At the MACE-MPA-0 (machine-learned potential) level, B1 Ba3 O3 P1 (P6$_{3}$/mmc, no. 194) shows a volume of 22.4 A^3/atom. Measurements on it find a volume of 22.13 Å³/atom (diffraction).

At the r²SCAN+rVV10 level, tetragonal GeP (I4mm) shows a density of states N(E) averaged over approximately E$_{F}$ ± 0.2 eV of 0.192 states/eV per atom, a Fermi-surface average of v$_{F}$ of 15.60 10⁵ m/s, an intraband plasma frequency ω$_{p}$ (isotropic average) of 8.262 eV, an in-plane Drude plasma frequency of 9.873 eV, a c-axis Drude plasma frequency of 3.139 eV and a ⟨ρλ⟩ (orientational average) of 11.29 10⁻¹⁶ Ω m².

At the evGW0@PBEsol level, Li$_{2}$PtS$_{2}$ (lithium platinum sulfide) (Cmc2$_{1}$, no. 36) shows a calculated E$_{g}$ of 2.05 eV.

At the TM level, Al4 As1 Ga1 Sb4 (R3m, no. 160) (-3% biaxial strain in the (0001) plane) (remark: doubtful: the cell isn't fully relaxed) shows a calculated smallest valence-to-conduction band gap at the same k-point of 0.030 eV.

At the PET-OMat-S (machine-learned potential) level, the Mg-Hf-Ir compound MgHfIr$_{2}$ (Immm, no. 71) shows a volume of 16.3 A^3/atom.

At the ωB97X level, F2 Se1 Sr2 (I4/mmm, no. 139) shows a calculated E$_{g}$ of 8.46 eV.

At the r2SCAN level, the Pt-Ag compound Pt$_{2}$Ag (P$\bar{3}$m1, no. 164) shows a calculated E$_{g}$ of 0.00 eV.

At the HSE06 level, the La-Pt-Al compound La$_{2}$PtAl$_{3}$ (R$\bar{3}$m, no. 166) (at 0.5 GPa) (remark: without LO-TO splitting) shows an ω$_{max}$(Γ) of 308 cm^-1.